Simulation summary

| Crystal | Symmetry | System | Functional | Remark | Result | measured |
|---|---|---|---|---|---|---|
| AlI3 | P21/c | - | B3LYP | it relaxed far from the starting structure | calculated direct band gap 4.74 eV | - |
| bertrandite (Be4Si2O9H2) | - | - | AM05 | - | unit-cell parameter a 8.760 Å; cell parameter along the b axis 15.338 Å; c 4.592 Å | a = 8.713, b = 15.268, c = 4.568 Å (diffraction, on the paper's own axes) |
| TiAu2 | I4/mmm | - | GGA-PBEsol | - | volume 16.4 Å³ per atom | volume = 16.74 Å³/atom (diffraction) |
| wurtzite CdSe | - | using the r2SCAN-rVV10 relaxed structure | HSE06 with spin-orbit coupling | - | calculated VBM–CBM gap 1.45 eV | band gap = 1.8 eV (295 K) |